First-principles data

With HSEsol, we obtain for PbBrCl [Pnma] a volume of 26.8 A^3/atom. Calculations on NaNiHF2 [P4/mmm] with r2SCAN+rVV10 yield a volume of 10.5 A^3/atom. Calculations on KCu3S2 [C2/m] with DFT-PBE yield a volume of 18.3 A^3/atom. Measurements on it find a volume of 18.23 Å³/atom (diffraction). Calculations on CeSF [P4/nmm] with DFT-PBE yield a volume of 18.4 A^3/atom. Experimentally, CeSF (P4/nmm) has a volume of 18.58 Å³/atom (diffraction).